DFT results

Crystal & Space group & System & Theory & Remark & Result & measured \\
\hline
Mg4SnGeSi2N8 & P1 & - & DFT-PBE & - & crystal density 3.974 g/cm3; nearest-neighbor distance averaged over all atoms 1.879 angstrom; a-axis length 5.165 angstrom; lattice parameter b 5.544 angstrom; unit-cell parameter c 6.666 angstrom; mean Ge–neighbor distance (4 nearest neighbors) 1.888 angstrom & - \\
lead tin oxide PbSnO$_{3}$ & Cmcm, #63 & (1 1 0) facet, 9.3 Å thick layer & DFT-PBEsol & - & calculated bandgap energy 1.62 eV & bulk PbSnO3 (Fd-3m): band gap = 2.8 eV (powder, UV-vis diffuse reflectance) \\
zinc tin nitride ZnSnN$_{2}$ & R3m, #160 & (11$\bar{2}$0) facet, 6.8 Å thick layer & DFT-HSE06 & - & electron affinity 5.01 eV & - \\
AgCuIn2Te4 & I-4 & Pb substituting for In (site 1 of 2), 1 in 8 & DFT-PBEsol & doubtful & total spin moment per cell 0.445 μ_B; highest spin moment of any atom 0.064 μ_B & - \\
Au-Ni-Sn compound Au$_{2}$Ni$_{3}$Sn$_{2}$ & C2/m, #12 & (0 0 1) facet, 15.1 Å thick layer & DFT-PBE & - & calculated bandgap energy 0.00 eV & - \\
ZrScHg$_{6}$ & P$\bar{6}$m2 & neutral Sc antisite on the Hg site (site 1 of 2), 24 atoms/cell & DFT-PBEsol & - & density of states within about 0.4 eV of the Fermi energy 0.599 states/eV per atom & - \\
iron nickel boride Fe$_{3}$Ni$_{20}$B$_{6}$ & Fm$\bar{3}$m, #225 & - & DFT-PBE & doubtful: the average over energy may be far from the value at the Fermi level itself, and can even change the other way & density of states within about 0.4 eV of the Fermi energy 0.804 states/eV per atom; spin polarisation in the vicinity of the Fermi level -27.27 % & - \\
RuNi3Si8 & Cmmm & neutral Ni interstitial, 24-atom cell, from the pure elements & DFT (LDA) & doubtful: it includes the strain energy of another functional's geometry & defect formation enthalpy ΔH$_{f}$ -0.31 eV & - \\
PtNiGeSi & P2$_{1}$/m, #11 & - & DFT-PBEsol & - & density of states within about 0.2 eV of the Fermi energy 0.371 states/eV per atom & - \\
zinc zirconium oxide ZnZrO$_{3}$ & R3c, #161 & - & DFT-PBEsol & - & calculated minimum direct energy gap 3.719 eV & - \\
Sn$_{2}$Si$_{3}$C$_{2}$Ge$_{3}$ & Cm, #8 & - & DFT (LDA) & doubtful: it includes the strain energy of another functional's geometry & E$_{form}$ 0.39 eV/atom & - \\
gold gallium telluride AuGaTe$_{2}$ & Cm, #8 & - & DFT-PBE & - & density of states within about 0.4 eV of the Fermi energy 0.274 states/eV per atom & - \\